Ca3Au (Pnma): theory against experiment

Volume. Calculations give 32.62 Å³/atom with PBE, 33 Å³/atom with PET-OMat-S (machine-learned potential), 32.96 Å³/atom with MACE-MPA-0 (machine-learned potential), 32.86 Å³/atom with SevenNet-l3i5 (machine-learned potential), 32.94 Å³/atom with r2SCAN, 32.41 Å³/atom with r2SCAN+rVV10 and 31.53 Å³/atom with PBEsol. In the lab it is 33.03 Å³/atom (diffraction).